First-principles data

Task: estimate the rev-vdW-DF2 result for Pt3MoTeSe7 (space group P3m1, #156) (at 1 GPa).
Answer: volume 21.1 Å³ per atom

Task: estimate the PBEsol result for Nb5Cr2 (space group R-3m) (on the lattice of Nb5Mo2).
Answer: density of states within about 0.2 eV of the Fermi level 1.197 states/eV per atom

Q: What does r2SCAN give for Hf4ZrSnN8 (space group Amm2) (-1.2% uniaxial strain along [010])?
A: The energy relative to the unstrained cell is 3.155 meV/atom and the uniaxial stress, positive in tension is -6.881 GPa.

Task: estimate the r2SCAN result for Ba2GeTe3 (space group P-3m1) (remark: doubtful).
Answer: hole mass (harmonic mean over directions) 1.776 m_e

Task: estimate the LDA result for Sn2NbSe2Te4 (space group P3m1) (remark: doubtful: it includes the strain energy of another functional's geometry).
Answer: formation energy -0.24 eV per atom

Q: What does HSE06 give for Ru3Ga2B2 (space group Cmmm, #65) (remark: without LO-TO splitting)?
A: The highest zone-center phonon is 816 cm⁻¹.

Task: estimate the r2SCAN result for NbMn8Fe3 (space group P3m1, #156) (remark: doubtful: it relaxed to a cell whose proportions differ from the given one's by over 8%).
Answer: elastic constant C13 32.87 GPa, elastic constant C33 194.9 GPa, elastic constant C44 77.97 GPa, largest spin moment on one atom 3.184 μB, Poisson's ratio (Hill average) 0.116 and longitudinal speed of sound in a polycrystal 5.053 km/s

Task: estimate the PBEsol result for ScFeGe (space group I4/mmm) (spins alternating (100) planes).
Answer: density of states within about 0.4 eV of the Fermi level 0.622 states/eV per atom, largest spin moment on one atom 0.000 μB and energy relative to the ferromagnetic start 2.70 meV per Fe atom
As measured, ScFeGe (P-62m) has an ordered moment of 0.53 μB (for Fe, at 4 K, by neutron diffraction, on a single crystal).

Q: What does HISS give for Mn2Ni4PtPd (space group Pmmm) (+2.25% biaxial strain in the (001) plane)?
A: The density of states within about 0.2 eV of the Fermi level is 0.221 states/eV per atom, the spin polarisation near the Fermi level is -27.32 % and the largest spin moment on one atom is 4.448 μB.

Task: estimate the LDA result for Si4H8N2S2 (space group C2/c, #15).
Answer: electron effective mass 0.90 electron masses

Task: estimate the r2SCAN result for Zr2Mo2C3 (space group R-3m, #166).
Answer: lattice constant a 3.181 Å, lattice constant c 31.17 Å, density 7.483 g/cm³ and mean distance to the nearest neighbour 2.202 Å

Q: What does PBEsol+DMFT give for Mg2Zr2Mn (space group I4/mmm, #139) (uniaxial strain ∥ [110]: -1%)?
A: The largest lasting moment of a d shell in the paramagnet is 0.260 μB, the largest instantaneous moment of a d shell is 1.863 μB and the mass enhancement of the quasiparticles is 1.109.

Task: estimate the HSEsol result for Ti2BiSb3 (space group Fmm2, #42) ((001) plane strained biaxially by +1%, remaining dimensions unchanged).
Answer: calculated band gap 0.00 eV

Q: What does MACE-MPA-0 (machine-learned potential) give for Co7PtNi2 (space group P3m1, #156)?
A: The elastic constant C44 is 74.10 GPa, the Poisson's ratio (Hill average) is 0.298, the longitudinal speed of sound in a polycrystal is 5.603 km/s, the transverse speed of sound in a polycrystal is 3.003 km/s and the elastic Debye temperature is 440.9 K.

Task: estimate the PET-OMat-S (machine-learned potential) result for Z phase (TaCrN).
Answer: bulk modulus 303 GPa

Task: estimate the PBEsol result for RuCoNiCu2Al5 (space group Amm2, #38) (uniaxial strain ∥ [001]: -2.4%).
Answer: magnetic moment 0.00 μB per atom

Task: estimate the PET-OMat-S (machine-learned potential) result for ordered ZnSn0.5Si0.5P2 (space group I-4, #82).
Answer: formation energy -0.26 eV per atom

Task: estimate the rev-vdW-DF2 result for Sc2Bi2Sb2Te9 (space group Cm, #8).
Answer: calculated band gap 0.52 eV

Q: What does r2SCAN give for Rh3Ni5 (space group Cmmm)?
A: The volume is 12.0 Å³ per atom.

Task: estimate the DD-RSH-CAM result for PbReF6 (space group R-3m, #166).
Answer: magnetic moment 0.38 μB per atom

Task: estimate the r2SCAN result for Pd4In3Sb (space group Cmmm, #65).
Answer: calculated band gap 0.00 eV

Q: What does HISS give for FeCo4Pt (space group P6/mmm, #191)?
A: The largest spin moment on one atom is 3.370 μB.

Task: estimate the HSE06 result for FeB-type HfSi.
Answer: volume 17.0 Å³ per atom
Measurements on it find a volume of 16.97 Å³/atom (diffraction).

Q: What does rVV10 give for Ti2SiBiTe2 (space group P-4m2, #115)?
A: The elastic constant C33 is 141.1 GPa, the elastic constant C44 is 30.30 GPa and the Poisson's ratio (Hill average) is 0.301.

Q: What does BEEF-vdW give for 1T-TaS2?
A: The elastic constant C13 is 4.48 GPa, the elastic constant C33 is 21.68 GPa, the elastic constant C44 is 5.05 GPa and the Poisson's ratio (Hill average) is 0.226.

Q: What does OFR2 give for AgCu8 (space group R-3) (remark: doubtful: it includes the strain energy of another functional's geometry)?
A: The energy relative to the P-31m structure is 1.82 meV/atom.

Q: What does PBEsol give for BeCdHgSe3 (space group P3m1, #156) (biaxially strained by -0.5% in the (0001) plane)?
A: The volume is 24.4 Å³ per atom.

Task: estimate the MS-PBEl result for rock-salt HgO (space group Fm-3m) (started as I4/mmm).
Answer: formation energy -0.01 eV per atom
In the lab, HgO (montroydite, Pnma) shows a formation enthalpy of -21.7 kcal/mol (red form).

Q: What does LDA give for W3Se2Te4 (space group P-6m2, #187) (biaxially strained by +1% in the (0001) plane)?
A: The calculated smallest direct gap is 0.245 eV.

Task: estimate the r2SCAN result for FeCo9Pt2 (space group P3m1) (+3% biaxial strain in the (11-20) plane).
Answer: magnetic moment 1.68 μB per atom

Task: estimate the MACE-MPA-0 (machine-learned potential) result for Mo5Ir3Ni2 (space group Cm, #8) (at 10 GPa).
Answer: volume 13.8 Å³ per atom

Task: estimate the vdW-DF2 result for MnFe3PtNi3 (space group Imm2) (+1% biaxial strain in the (001) plane, other dimensions held).
Answer: density of states within about 0.2 eV of the Fermi level 1.071 states/eV per atom, spin polarisation near the Fermi level -27.93 % and largest spin moment on one atom 3.081 μB